DFT results

GaPd₂Pt₆ (space group Imm2, orthorhombic)
functional: r²SCAN
formation energy: -0.2 eV per atom

pyrite-type O₂Pb
functional: AM05
volume: 13 Å³ per atom
experiment: O2Pb (P42/mnm): volume 13.87 Å³/atom (diffraction)

RbBaCl3 (space group R-3)
functional: PET-OMat-S (machine-learned potential)
remark: without LO-TO splitting
highest zone-center phonon frequency: 173 cm⁻¹

Fe₄NiPt₃ (space group I4/mmm, tetragonal)
functional: LDA (VWN)
net magnetic moment: 1.6 μB per atom

O (space group P41212)
functional: rVV10+SOC
net magnetic moment: 1.0 μB per atom

InS₂Sb₃Te₄ (space group Pm, monoclinic), biaxial ε_∥ = +2%, (001) plane
functional: HSE06+D3
calculated band gap: 0.6 eV

CoO₂Rb (space group P6₃/mmc, hexagonal)
functional: PBEsol
bulk modulus: 140 GPa

Al₆Co₅ (space group Immm, orthorhombic)
functional: rev-vdW-DF2
remark: doubtful: it includes the strain energy of another functional's geometry
formation energy: -0.6 eV per atom